Computed values

Task: estimate the HSE06@PBE result for C2 N2 Se2 Sr1 in C2/c (-2.4% axial strain in the [001] direction).
Answer: calculated direct band gap 4.305 eV

Task: estimate the GW (G0W0@PBE) result for Ge1 Na2 S4 Sr1 in I-42m.
Answer: calculated direct band gap 4.255 eV
In the lab, Ge1 Na2 S4 Sr1 (R3c) shows a band gap of 3.8 eV (powder, optical absorption edge).

Task: estimate the GW (G0W0@PBE) result for cubic SrTiO3 in Pm-3m (-2% uniaxial strain along [110]).
Answer: calculated direct band gap 3.563 eV
As measured, unstrained SrTiO3 (cubic perovskite, Pm-3m) has a smallest direct gap of 3.75 eV (Γ-Γ).

Q: What does PBEsol0 give for cubic GeTe in Fm-3m (remark: doubtful: the step to a band edge, which was taken from another method's bands, may not hold here)?
A: The calculated direct band gap is 1.029 eV.

Q: What does HSE06 give for beta-silicon nitride ((11-20)-plane biaxial strain: +3%)?
A: The calculated direct band gap is 5.521 eV.
Experimentally, unstrained Si3N4 (γ, spinel, Fd-3m) has a band gap of 5.05 eV.

Q: What does RPBE give for Ta2O5 (tantalum pentoxide) in Cmmm ((100)-plane biaxial strain: -2%)?
A: The calculated direct band gap is 2.806 eV.
Experimentally, unstrained Ta2O5 (Amm2) has a band gap of 4.0 eV (powder, diffuse reflectance).

Q: What does PBE0 give for YSc4GaN6 in P4mm (on the lattice of YSc4InN6)?
A: The calculated direct band gap is 1.781 eV.

Task: estimate the HSE06 result for In3GaSe3S in P3m1 (+0.5% biaxial strain in the (0001) plane).
Answer: calculated direct band gap 1.141 eV

Task: estimate the LDA result for Bi2O2Se (bismuth oxyselenide) in I4/mmm (under +3% shear between [100] and [001]).
Answer: calculated direct band gap 1.340 eV

Q: What does r2SCAN+rVV10 give for Bi1 Sb3 Se2 Te4 in Cm (remark: doubtful: the gap is so narrow that the bands may be crossed or inverted)?
A: The calculated direct band gap is 0.094 eV.

Task: estimate the LDA result for magnesium metagermanate ilmenite (+1.5% axial strain in the [11-20] direction).
Answer: calculated direct band gap 4.199 eV
When unstrained MgGeO3 (Pbca) is measured, the optical gap is 5.68 eV (polycrystal, 295 K, diffuse reflectance).

Task: estimate the HSE06 result for O2 Sn1 Zn1 in P4mm.
Answer: calculated direct band gap 2.564 eV

Q: What does PBE give for Ga1 In1 S3 in R32?
A: The calculated direct band gap is 0.678 eV.
In experiments on Ga1 In1 S3 (P61), the band gap is 2.73 eV (imaging spectroscopic ellipsometry).

Task: estimate the PBEsol result for Mg3ZnO4 in Imm2 (+2% uniaxial strain along [100]).
Answer: calculated direct band gap 2.729 eV

Task: estimate the HSE06 result for LaGaO3 (lanthanum gallate) in Imma (+1.5% axial strain in the [001] direction).
Answer: calculated direct band gap 4.900 eV
Measurements on unstrained LaGaO3 (orthorhombic perovskite, Pnma) find a band gap of 4.4 eV.

Q: What does HSE06@PBE give for Ag2TaNbO6 in R-3 (+2% uniaxial strain along [0001])?
A: The calculated direct band gap is 3.433 eV.